Computed values

Crystal & Symmetry & System & Method & Remark & Result & measured \\
\hline
CoCuSn4 & P4/mmm & - & DFT (PBEsol) & - & B$_{0}$ 89 GPa & - \\
ordered PdSe$_{1.75}$S$_{0.25}$ & P3m1, No. 156 & - & rVV10 & - & D(E) averaged from about 0.4 eV below to about 0.4 eV above E$_{F}$ 0.427 states/eV per atom; ω$_{max}$(Γ) of the simulation cell 257.8 cm^-1; ΔH$_{mix}$ relative to PdSe$_{2}$ (P$\bar{3}$m1) and PdS$_{2}$ (P$\bar{3}$m1) 1.762 meV per atom & - \\
cyclohexaselenium (Se) & - & at a pressure of 6 GPa & vdW-DF3-opt2 & without LO-TO splitting & highest-frequency Γ mode without LO–TO splitting 193 cm^-1 & Se (trigonal, P3121) at ambient pressure: highest zone-centre phonon 237 cm⁻¹ (A1 Raman) \\
NiF$_{3}$ & Pm$\bar{3}$m, No. 221 & - & r2SCAN+SOC & - & D(E) averaged from about 0.2 eV below to about 0.2 eV above E$_{F}$ 0.167 states/eV per atom; maximum local spin moment 1.074 Bohr magnetons; largest magnitude of the atomic orbital moment μ$_{L}$ 0.043 Bohr magnetons & - \\
RuCu$_{3}$Ni$_{2}$Pt$_{2}$ & Fmmm, No. 69 & - & DFT (PBEsol) & - & mean atomic volume 12.4 A^3/atom & - \\
Ga$_{4}$N$_{3}$As & P3m1, No. 156 & (10$\bar{1}$0) plane strained biaxially by +3% & HSE12 & - & D(E) averaged from about 0.2 eV below to about 0.2 eV above E$_{F}$ 0.075 states/eV per atom & - \\
CuHf3N4 & Pm-3m & - & r2SCAN meta-GGA & - & D(E) averaged from about 0.2 eV below to about 0.2 eV above E$_{F}$ 0.283 states/eV per atom; arithmetic mean of the Voigt and Reuss shear moduli 155.1 GPa; aggregate Young's modulus Y (VRH) 391.8 GPa; single-crystal elastic constant C11 518.2 GPa; single-crystal elastic constant C12 154.2 GPa; single-crystal elastic constant C44 139.4 GPa & - \\
stannite-type SnZnCu$_{2}$Se$_{4}$ & - & (110) plane strained biaxially by +2% & DFT (PBEsol) & - & E$_{strain}$ 6.209 meV per atom; average in-plane normal stress (+ tensile, − compressive) 2.189 GPa & - \\
InB$_{2}$P$_{2}$Sb & P3m1, No. 156 & - & SCAN & - & D(E) averaged from about 0.2 eV below to about 0.2 eV above E$_{F}$ 0.080 states/eV per atom & - \\
Cu$_{2}$CaBaP$_{2}$ & P$\bar{3}$m1, No. 164 & - & PET-OMat-S (machine-learned potential) & - & softest optical mode frequency at q = 0 (negative if unstable) 85.16 cm^-1 & - \\
In$_{2}$Cu$_{2}$Co & P3m1, No. 156 & at a pressure of 8 GPa & PBEsol+SOC & doubtful & maximum local spin moment 0.048 Bohr magnetons & - \\
ZrPtS2Se2 & P-3m1 & - & HSE06+D3(BJ) & - & single-crystal elastic constant C33 51.18 GPa; single-crystal elastic constant C44 22.09 GPa; Hill-averaged Poisson ratio 0.226 & - \\
Pd$_{4}$CoFeTa$_{2}$ & Cmmm, No. 65 & - & r2SCAN meta-GGA & - & D(E) averaged from about 0.2 eV below to about 0.2 eV above E$_{F}$ 0.609 states/eV per atom; near-E$_{F}$ spin polarization -52.44 %; maximum local spin moment 2.773 Bohr magnetons & - \\
chalcopyrite GaCuS$_{2}$ & I$\bar{4}$2d, No. 122 & - & BEEF-vdW & - & calculated minimum vertical band gap 0.734 eV & band gap 2.4 eV \\
Ga$_{2}$ZnS$_{2}$Te$_{2}$ & C2, No. 5 & - & HISS & - & calculated bandgap energy 2.14 eV & - \\
CuSrLiCl$_{6}$ & P312, No. 149 & - & DFT (PBEsol) & - & total magnetic moment per atom 0.22 μB/atom & - \\
Ag$_{3}$Ge & Pm$\bar{3}$m, No. 221 & - & WC & - & D(E) averaged from about 0.2 eV below to about 0.2 eV above E$_{F}$ 0.331 states/eV per atom; mean Fermi velocity ⟨v$_{F}$⟩ 10.12 10⁵ m/s & - \\
Mg3SnS4 & P4/mmm & - & r2SCAN meta-GGA & - & cell length a 3.837 Å; unit-cell parameter c 10.69 Å; calculated density 3.376 g/cm^3; mean NN distance 2.589 Å & - \\
Zr$_{3}$TaC$_{2}$N$_{2}$ & P$\bar{6}$m2, No. 187 & fixed TaNb$_{3}$C$_{2}$N$_{2}$ cell & r2SCAN meta-GGA & - & intrinsic resistivity at 300 K 28.8 micro-ohm cm & - \\
Al$_{2}$GaN$_{3}$ & Immm, No. 71 & (010) plane strained biaxially by -0.75% & vdW-DF3-opt1 & - & calculated bandgap energy 2.56 eV & Al2GaN3 (alloy, P63mc): band gap 4.87 eV (film, optical transmittance and reflectance) \\
La$_{3}$NAs$_{2}$ & Immm, No. 71 & - & r2SCAN meta-GGA & - & calculated density 6.209 g/cm^3; mean NN distance 2.851 Å; cell length a 4.081 Å; length of lattice vector b 6.040 Å; unit-cell parameter c 12.60 Å; average nearest-neighbor distance at the 6-coordinate N site 2.823 Å & - \\
Ti4C5 & I4/m & - & r2SCAN+SOC & - & D(E) averaged from about 0.2 eV below to about 0.2 eV above E$_{F}$ 0.351 states/eV per atom & - \\
CoCu7 & Fmmm & - & HSE12s & - & mean atomic volume 12.3 A^3/atom & - \\
ordered Si$_{0.25}$Ge$_{0.75}$O$_{2}$ & P$\bar{4}$, No. 81 & (001) plane strained biaxially by -1.2% & MACE-MPA-0 (machine-learned potential) & without LO-TO splitting & highest-frequency Γ mode without LO–TO splitting 988 cm^-1 & - \\
SO$_{2}$Cl$_{2}$ & Fdd2, No. 43 & at a pressure of 6 GPa & PET-OMat-S+D3(BJ) (machine-learned potential) & - & mean atomic volume 16.6 A^3/atom & - \\
Cd$_{2}$Zn$_{2}$SeTe$_{3}$ & C2, No. 5 & - & Stillinger-Weber (force field) & - & B$_{0}$ 53 GPa & - \\
Mg7Sn & P-6m2 & - & r2SCAN meta-GGA & - & mean atomic volume 22.6 A^3/atom & - \\
MoV & Fd$\bar{3}$m, No. 227 & - & SCAN & - & D(E) averaged from about 0.2 eV below to about 0.2 eV above E$_{F}$ 0.855 states/eV per atom; mean Fermi velocity ⟨v$_{F}$⟩ 5.251 10⁵ m/s & - \\
HgZn$_{2}$Se$_{2}$Te & Cm, No. 8 & applied [100]–[010] shear of +1.5% & Stillinger-Weber (force field) & - & softest optical mode frequency at q = 0 (negative if unstable) 45.42 cm^-1 & - \\
delafossite AlCuO$_{2}$ & R$\bar{3}$m, No. 166 & (10$\bar{1}$0) plane strained biaxially by +1.5% & r2SCAN meta-GGA & - & mean atomic volume 10.1 A^3/atom & unstrained AlCuO2 (R-3m): volume 10.04 Å³/atom (diffraction) \\
CoFeSrSi$_{2}$ & I$\bar{4}$m2, No. 119 & (001) plane strained biaxially by +0.75% & WC & - & D(E) averaged from about 0.2 eV below to about 0.2 eV above E$_{F}$ 0.579 states/eV per atom & - \\
InSc$_{4}$YN$_{6}$ & P$\bar{3}$m1, No. 164 & - & DFT (PBEsol) & - & B$_{0}$ 198 GPa & - \\